Simulation summary

r²SCAN run on K4PbO4 (space group P-1), at 1.5 GPa finished: unit-cell edge length a = 6.521 angstrom, b lattice parameter = 6.519 angstrom, c = 9.725 angstrom, ρ = 3.932 g/cm^3, average nearest-neighbour interatomic distance = 2.323 angstrom, smallest first-neighbour distance of oxygen = 2.071 angstrom; vs measured: K4PbO4 (P-1): a = 6.586, b = 6.584, c = 9.866 Å (diffraction, on the paper's own axes)
PBEsol run on NiCoPt2 (space group Cmmm), +1% biaxial strain in the (010) plane finished: unit-cell edge length a = 5.398 angstrom, b lattice parameter = 7.140 angstrom, c = 2.697 angstrom, ρ = 16.22 g/cm^3, average nearest-neighbour interatomic distance = 2.613 angstrom, smallest first-neighbour distance of nickel = 2.613 angstrom
PBEsol run on In2GaAlN4 (space group Cm), +1.5% uniaxial strain along [100] finished: unit-cell edge length a = 11.30 angstrom, b lattice parameter = 3.320 angstrom, c = 5.727 angstrom, ρ = 6.012 g/cm^3, average nearest-neighbour interatomic distance = 1.970 angstrom, smallest first-neighbour distance of aluminum = 1.874 angstrom
PBE run on InGaPAs (space group Pmn2_1), (001) in-plane biaxial strain of -2% finished: unit-cell edge length a = 4.057 angstrom, b lattice parameter = 8.103 angstrom, c = 5.957 angstrom, ρ = 4.926 g/cm^3, average nearest-neighbour interatomic distance = 2.440 angstrom, smallest first-neighbour distance of arsenic = 2.479 angstrom
PBE run on WMn3O8 (space group C2/m) (remark: doubtful) finished: unit-cell edge length a = 9.305 angstrom, c = 4.677 angstrom, β angle of the conventional unit cell = 92.97 °
PBE run on C49-TiSi2, uniaxial strain ε = +1% along [010] finished: unit-cell edge length a = 3.540 angstrom, b lattice parameter = 13.69 angstrom, c = 3.574 angstrom, ρ = 3.990 g/cm^3, average nearest-neighbour interatomic distance = 2.502 angstrom, smallest first-neighbour distance of titanium = 2.590 angstrom; vs measured: TiSi2 (Cmcm): a = 3.55, b = 13.49, c = 3.55 Å (film, X-ray diffraction, on the paper's own axes); unstrained TiSi2 (C49, Cmcm): density 3.85 g/cm³ (X-ray)
PBE run on CaTi2O4 (space group Cmcm), uniaxial strain ε = +0.8% along [010] finished: unit-cell edge length a = 3.065 angstrom, b lattice parameter = 9.889 angstrom, c = 10.11 angstrom, ρ = 4.331 g/cm^3, average nearest-neighbour interatomic distance = 2.061 angstrom, smallest first-neighbour distance of titanium = 1.973 angstrom; vs measured: CaTi2O4 (Cmcm): a = 3.136, b = 9.727, c = 9.976 Å (diffraction, on the paper's own axes)
PBE run on LaInSb (space group I4_1md), P = 1 GPa finished: unit-cell edge length a = 4.322 angstrom, c = 19.87 angstrom, ρ = 6.721 g/cm^3, average nearest-neighbour interatomic distance = 3.042 angstrom, smallest first-neighbour distance of indium = 2.906 angstrom, maximum first-shell bond length around indium = 3.023 angstrom